Compound, Symmetry, System, Functional, Remark, Result, measured
Zr2CP, P4/mmm, -, DFT (PBEsol), -, volume 15.5 A^3/atom, -
chalcopyrite CuAlS2, I-42d, -, DFT-LDA, -, m_h* (harmonic average over directions) 0.625 mₑ, "hole mass 1.1 m_e (single crystal, heavy holes, topmost valence band V1, from exciton translation mass 1.0-1.3, exciton reflectivity analysis)"
RbSrLaTeO6, F-43m, ε_biax = -0.8% in the (111) plane, DFT (PBE), "doubtful: the cells may differ in a second way, such as a distortion that only some of them made, so their differences needn't come from the stated change", strain energy per atom -6.395 meV per atom; mean in-plane stress (negative in compression) 1.240 GPa, -
Ti3GeO8, P3m1, -, GFN1-xTB (tight binding), -, volume 21.0 A^3/atom, -
AlBiFe2O6, R3, -, DFT (PBEsol), -, crystallographic density D_x 7.000 g/cc; avg. NN distance r_NN 1.945 Å; lattice parameter a 5.106 Å; unit-cell edge length c 13.98 Å; average nearest-neighbor distance at the 6-coordinate Al site 1.934 Å, -
InGa2Al5N8, P-42m, -, PET-OMat-S (machine-learned potential), without LO-TO splitting, highest-frequency Γ mode without LO–TO splitting 772 cm⁻¹, -
Sc4Ga3N7, C2/m, -, DFT (PBEsol), -, effective mass of electrons 0.43 mₑ, -
hcp Mg, P6_3/mmc, uniaxial [11-20] strain of +0.75%, PBE+D2, -, volume 20.8 A^3/atom, unstrained Mg (P63/mmc): volume 23.79 Å³/atom (diffraction)
Cu2InGaO4, C2/m, +2% uniaxial strain along [001], DFT-LDA, doubtful, m_h* (harmonic average over directions) 2.293 mₑ, -
W3Fe, R-3m, -, DFT (r2SCAN), -, magnetic moment 0.63 μB/atom, -
RuNiCo3, I4mm, on the lattice of RuNiAl3, DFT (PBE), -, avg. NN distance r_NN 2.566 Å; avg. 1NN shell distance (Co site) 2.731 Å, -
Nb2Mo2Se5Te3, Pm, uniaxial [001] strain of -0.8%, PBE+D3(BJ), -, computed VBM–CBM gap 0.00 eV, -